Simulation summary

When FeIn [Pm-3m] is calculated with SCAN, the mean atomic volume is 16.0 Å^3/atom.

When GaAl2Bi3 [Imm2] is calculated with PET-OMat-S (machine-learned potential), the mean atomic volume is 33.7 Å^3/atom.

We ran PET-OMAD-S (machine-learned potential) on ordered Si0.5Ge0.5 [C2/c] and found that its mean atomic volume is 21.2 Å^3/atom.

We ran DFT-r2SCAN on Ga3AlAsSb2P [Pm] and found that its mean atomic volume is 25.0 Å^3/atom.

We ran r²SCAN+SOC on Ti4WMo3C4 [R3m] and found that its mean atomic volume is 12.6 Å^3/atom.

When Sc2Co3PtAg2 [Fmmm] is calculated with DFT-r2SCAN, the mean atomic volume is 15.1 Å^3/atom.

When Sc2RuIr [Cmmm] is calculated with DFT-PBEsol (remark: doubtful: it relaxed to a cell whose proportions differ from the given one's by over 8%), the mean atomic volume is 16.0 Å^3/atom.

When Cs2Ac2SeS3 [Pm] (uniaxial strain ε = +1.6% along [100]) is calculated with PET-MAD-S 1.6 (machine-learned potential), the mean atomic volume is 35.5 Å^3/atom.

When SiC (P63mc) is measured, the volume is 10.34 Å³/atom (diffraction). When 2H-SiC [P63mc] is calculated with PET-OMAD-S (machine-learned potential), the mean atomic volume is 10.4 Å^3/atom.

We ran DFT-r2SCAN on MgZn2O3 [I-4m2] (-0.75% (110) biaxial strain) and found that its mean atomic volume is 11.8 Å^3/atom.

When ordered CdS0.6Te0.4 [I-4m2] (uniaxial strain ε = -2.25% along [001]) is calculated with PET-OMAD-S+D3(BJ) (machine-learned potential), the mean atomic volume is 27.2 Å^3/atom.

When In2Al5Sb7 [R3m] is calculated with DFT-PBEsol, the mean atomic volume is 30.7 Å^3/atom.

We ran DFT-r2SCAN on CrNi2 [P6_3/mmc] (remark: doubtful) and found that its mean atomic volume is 10.8 Å^3/atom.

Experimentally, GaPO4 (C2221) has a volume of 13.89 Å³/atom (diffraction). When GaPO4 [C222_1] is calculated with MACE-MPA-0 (machine-learned potential), the mean atomic volume is 15.5 Å^3/atom.

When Ga2Sb [P6_3/mmc] (uniaxial strain ε = -1.2% along [0001]) is calculated with DFT-HSE06, the mean atomic volume is 21.6 Å^3/atom.

When AlInSi2S6 [Cm] (uniaxial strain ε = -1.2% along [100]) is calculated with HSE06+D3(BJ), the mean atomic volume is 20.0 Å^3/atom.

When TiRu5 [Amm2] is calculated with SevenNet-l3i5 (machine-learned potential), the mean atomic volume is 14.2 Å^3/atom.

Measurements on unstrained SiP (Cmc21) find a volume of 20.64 Å³/atom (293 K, diffraction). When SiP [C2/m] (uniaxial strain ε = +3% along [010]) is calculated with rVV10, the mean atomic volume is 21.1 Å^3/atom.

We ran rVV10 on Mo2SSe3 [P-3m1] and found that its mean atomic volume is 20.6 Å^3/atom.

When ZnPd2In [Fm-3m] is calculated with BEEF-vdW, the mean atomic volume is 16.7 Å^3/atom.

We ran r²SCAN+D3(BJ)-ATM on Ca8LiPd3 [P422] and found that its mean atomic volume is 28.5 Å^3/atom.

When Ca3Hf2O7 [I4/mmm] is calculated with DFT-HSE06, the mean atomic volume is 13.9 Å^3/atom.

When ZnAsP [I2_12_12_1] is calculated with DFT-HSE06, the mean atomic volume is 20.2 Å^3/atom.

When H [I4/mmm] (under 1 GPa pressure) is calculated with HSE06+D3 (remark: doubtful: two programs disagree under rVV10), the mean atomic volume is 8.5 Å^3/atom.

When ordered RbCl0.25Br0.75 [Pm-3m] is calculated with BEEF-vdW, the mean atomic volume is 43.1 Å^3/atom.

When ZrO (Fm-3m) is measured, the volume is 12.33 Å³/atom (diffraction). When hexagonal ZrO is calculated with r²SCAN+rVV10, the mean atomic volume is 12.8 Å^3/atom.

We ran rSCAN on Hf2GaBi3 [P-4m2] (under 3 GPa pressure) and found that its mean atomic volume is 23.3 Å^3/atom.

When NaLi2V3O6 [Cm] is calculated with PET-OMAD-S (machine-learned potential), the mean atomic volume is 8.6 Å^3/atom.

When NbCu3 [I4/mmm] is calculated with DFT-r2SCAN, the mean atomic volume is 13.1 Å^3/atom.

We ran DFT-HSE06 on BaSrCuSb2 [Cmc2_1] and found that its mean atomic volume is 33.2 Å^3/atom.

In the lab, FeNbF6 (R-3) shows a volume of 14.92 Å³/atom (diffraction). We ran PET-OMat-S (machine-learned potential) on FeNbF6 [Fm-3m] and found that its mean atomic volume is 17.1 Å^3/atom.

We ran DFT-HSE06 on ordered Mg0.75Zn0.25Se [I-42m] and found that its mean atomic volume is 25.6 Å^3/atom.